Computed values

| compound | space group | system | functional | remark | E_vac − EF [eV] | experimental value |
|---|---|---|---|---|---|---|
| vanadium digermanide (VGe2) | P6_222 | (0001) face, film thickness 4.4 Å | PBEsol | - | 4.37 | - |
| hcp silver | P6_3/mmc | (0001) face, film thickness 4.7 Å | MS2 | doubtful: the k-mesh, or the interpolation on it, may be too coarse | 4.71 | Ag (phase not stated): work function 4.3 eV (in vacuum) |
| NiPdGe | P4/nmm | (100) face, film thickness 7.2 Å | r2SCAN | - | 4.65 | - |
| corundum-type Ti2O3 | R-3c | (0001) surface, 9.3 Å film | PW91 | - | 3.21 | Ti2O3 (R-3c): work function 3.9 eV (single crystal, (10-12) face, UHV cleaved) |
| β-tungsten diphosphide | - | (010) face, film thickness 16.7 Å | r2SCAN | - | 5.00 | - |
| costibite cobalt antimony sulfide | - | (100) face, film thickness 9.0 Å | PBEsol | - | 4.84 | - |
| nickel monoaluminide (NiAl) | R-3m | (10-10) face, film thickness 3.9 Å | PBE | - | 4.45 | NiAl (CsCl structure (B2), Pm-3m): work function 4.81 eV ((110) face, photoemission low-energy cutoff) |
| Ba2Sb | I4/mmm | (100) surface, 7.9 Å film | LDA | - | 1.54 | - |
| Sn2AuPd | P-3m1 | (11-20) face, film thickness 8.5 Å | PBE | - | 4.41 | - |
| L12 In3Sc | - | (111) face, film thickness 7.7 Å | PBEsol | - | 4.08 | - |
| Ni2GeSi | Pmm2 | (110) surface, 9.0 Å film | PBE | - | 4.51 | - |
| cadmium oxide (CdO) | Fm-3m | (110) face, film thickness 5.1 Å | PBEsol | - | 4.88 | - |
| NbWSe4 | - | sheet | PBEsol | - | 5.41 | - |
| MnP-type nickel monosilicide | - | (100) face, film thickness 7.7 Å | PBEsol | - | 4.90 | NiSi (Pnma): work function 4.82 eV |
| TeSe | P4/mmm | (110) surface, 11.5 Å film | optB88-vdW | - | 5.31 | - |
| CuAuGe2 | P-3m1 | (10-10) face, film thickness 10.3 Å | PBE | - | 4.52 | - |
| hafnium ditelluride (HfTe2) | P-3m1 | 2D slab, 1-layer slab | PBEsol | - | 4.76 | - |
| AuCuAl2 | P21/m | (001) surface, 6.3 Å film | LDA | - | 4.59 | - |
| NbRu2Al | P4/mmm | (110) surface, 4.3 Å film | PBE | - | 4.51 | - |
| W2Ti | Fmmm | (100) face, film thickness 6.3 Å | PBEsol | - | 3.92 | - |
| SnZrSe4 | C2/m | 2D slab, thickness of 2 layers | r2SCAN+rVV10 | - | 6.14 | - |
| Mo3TiTe8 | Pm | 2D slab, thickness of 2 layers | LDA | doubtful | 5.10 | - |
| Cu | Fm-3m | (110) surface, 5.0 Å film | PBE | - | 4.11 | work function 4.7 eV (fcc, (110) face) |
| titanium monoselenide (TiSe) | P6_3/mmc | (10-10) face, film thickness 11.6 Å | rev-vdW-DF2 | - | 4.15 | - |
| CoTiSi | Pnma | (001) face, film thickness 3.4 Å | PBE | - | 3.90 | - |
| molybdenum phosphide (MoP) | P-6m2 | (11-20) face, film thickness 8.1 Å | PBE | - | 4.54 | - |
| fluorite-type CoSi2 | Fm-3m | (311) surface, 8.0 Å film | PBEsol | - | 4.99 | CoSi2 (Fm-3m): work function 4.62 eV (polycrystal) |
| MoW2Ta2 | Cm | (010) face, film thickness 9.0 Å | WC | - | 4.75 | - |
| ScMg3 | - | film with its surfaces parallel to the (111) planes, thickness t ≈ 8 Å | revPBE | - | 3.61 | - |
| MgCa2Li | Fm-3m | (110) face, film thickness 11.2 Å | PBE | - | 2.96 | - |
| WNbO4 | Cmmm | (100) face, film thickness 6.9 Å | LDA | - | 5.44 | - |
| Fe2KAs2 | I4/mmm | (101) face, film thickness 7.2 Å | PBE | - | 3.91 | - |